PBEsol predicts that monoclinic Rb2SiF2Cl4 in C2/m has a formation energy of -2.14 eV/atom.
LDA predicts that rhombohedral Ru3WC4 in R3m (remark: doubtful: it relaxed to a cell whose proportions differ from the given one's by over 8%) has a volume of 11.2 Å³/atom.
HSE06 predicts that hexagonal Nb2ZrN3 in P-6m2 has a formation energy of -1.41 eV/atom.
r2SCAN predicts that monoclinic CaSrN4 in C2 (under uniaxial strain of +1% in the [010] direction) has a lowest optical phonon at the zone centre (negative if imaginary) of 142.8 cm⁻¹.
In the lab, unstrained TiO2 (P42/mnm) shows a volume of 10.38 Å³/atom (diffraction). PBEsol predicts that orthorhombic TiO2 in Pna21 (under uniaxial strain of +2% in the [010] direction) has a volume of 24.2 Å³/atom.
LDA predicts that Ir2Rh2Cu in Cm (at 20 GPa) has a volume of 12.5 Å³/atom.
rVV10 gives monoclinic Pb2CaI6 in C2/m an electron effective mass of 0.40 m_e.
In experiments on unstrained Mo (Im-3m), the band gap is 0 eV (a metal, no gap). HSE06 predicts that Mo in Im-3m (+3% uniaxial strain along [001]) has a computed band gap of 0.00 eV.
PBEsol predicts that orthorhombic Sb2Te2Se in Immm has a shear modulus (Hill average) of 17.46 GPa, a Young's modulus (Hill average) of 45.58 GPa, a Poisson's ratio (Hill average) of 0.305, a longitudinal speed of sound in a polycrystal of 3.141 km/s, a transverse speed of sound in a polycrystal of 1.663 km/s and an elastic Debye temperature of 177.3 K.
PBEsol predicts that rhombohedral CsIF6 in R-3 has a shear modulus (Hill average) of 5.51 GPa, a Young's modulus (Hill average) of 13.66 GPa, an elastic constant C11 of 19.18 GPa, an elastic constant C12 of 4.33 GPa and an elastic constant C13 of 2.83 GPa.
optPBE-vdW predicts that monoclinic HfSnSi2O7 in C2 has a volume of 13.0 Å³/atom.
MS-PBEl gives CaLaNb2O6 in R32 a volume of 13.0 Å³/atom.
PBEsol gives monoclinic Sc4SSe5 in C2/m a volume of 22.7 Å³/atom.
r2SCAN gives tetragonal Na2GeMoN4 in I-4 (under uniaxial strain of +1.6% in the [001] direction) (remark: without LO-TO splitting) a highest zone-center phonon of 973 cm-1.
optB86b-vdW predicts that tetragonal B2NP in P-4m2 has a volume of 8.7 Å³/atom.
r2SCAN+D3(BJ) gives monoclinic CdAsBr in P21/m a volume of 29.1 Å³/atom.
PET-MAD-S 1.6 (machine-learned potential) gives tetragonal CaCsRbH4 in I4mm (remark: without LO-TO splitting) a highest zone-center phonon of 1098 cm-1.
r2SCAN gives orthorhombic CoSi in Pnma (under uniaxial strain of -0.5% in the [010] direction) a longest distance from Co to its first shell of neighbours of 2.358 Å.
HISS+SOC gives monoclinic SnIn2BeAs2P2 in C2 (at 1 GPa) (remark: without LO-TO splitting) a highest zone-center phonon of 548 cm-1.
LDA predicts that fluorite-type In2Pt ((111) in-plane biaxial strain of +2.4%, no out-of-plane cell relaxation) has a lowest optical phonon at the zone centre (negative if imaginary) of 130.6 cm⁻¹.
HSE06 predicts that tetragonal Ag2BC2 in I4/mmm (constrained to the Mg2BC2 lattice) has a density of states within about 0.2 eV of the Fermi level of 0.349 states/eV per atom.
LDA predicts that cubic RhPdNb6 in Pm-3 has a formation energy of -0.23 eV/atom.
Experiment gives unstrained Al2MgO4 (Fd-3m) a volume of 9.87 Å³/atom (diffraction). PET-OMAD-S (machine-learned potential) gives Al2MgO4 spinel in Fd-3m (-2% isotropic strain within the (110) plane) a volume of 9.3 Å³/atom.
HSE06 predicts that Cd5SSeTe3 in R3m (-0.8% uniaxial strain along [0001]) has a lowest optical phonon at the zone centre (negative if imaginary) of 22.39 cm⁻¹.